Within DFT (LDA), hexagonal ScB₅N₆ (P6̄2m, #189) (remark: doubtful: it includes the strain energy of another functional's geometry) is found to have a formation energy of -1.45 eV per atom.
ThTc2Si2 (I4/mmm) was studied in DFT-PBEsol (remark: without LO-TO splitting), where its highest phonon wavenumber at q = 0 (without LO–TO splitting) equals 384 1/cm.
orthorhombic Zr₃N₂O₃ (Cmc2₁, #36) ((001) in-plane biaxial strain of -2.25%, no out-of-plane cell relaxation) was studied in AM05, where its hole effective mass (harmonic mean over directions) equals 1.727 m0.
In experiments on PbZrO3 (Pbam), the density is 8.3 g/cm³. Within DFT-PBE, orthorhombic lead(II) zirconate (PbZrO₃) (Amm2, #38) (remark: doubtful) is found to have a crystallographic density Dx of 7.666 g/cc.
Experiment gives SiC (F-43m) a bulk modulus of 220 GPa (β). Within MACE-MPA-0 (machine-learned potential), 3C-carborundum is found to have an incompressibility of 217 GPa.
monoclinic Bi₃Ge (Cm, #8) was studied in DFT-PBE (remark: doubtful), where its average electron speed at the Fermi level equals 8.756 10⁵ m/s.
Within DFT-PBEsol, orthorhombic Hg₂Cd₂SeTe₃ (Pmmm, #47) (in the unit cell of Pb₂Cd₂SeTe₃) (remark: doubtful) is found to have a DOS within ~0.2 eV of EF of 0.489 states/eV per atom.
Experiment gives MoO3 (orthorhombic alpha-MoO3, Pnma) a band gap of 3.2 eV. Within vdW-DF-C09, orthorhombic molybdic anhydride (MoO₃) (Pnna, #52) is found to have a calculated bandgap of 1.51 eV.